When orthorhombic Co$_2$Si is calculated with r2SCAN meta-GGA, the bulk modulus is 235 GPa. When Ni$_4$HgO$_5$ (#194) is calculated with r2SCAN+U, the bulk modulus is 179 GPa. When VAlO$_4$ (#2) is calculated with r2SCAN meta-GGA, the bulk modulus is 172 GPa. When delafossite FeCuO$_2$ is calculated with r2SCAN+U, the bulk modulus is 161 GPa. Measurements on FeCuO2 (R-3m) find a bulk modulus of 148 GPa (powder, high-pressure X-ray diffraction).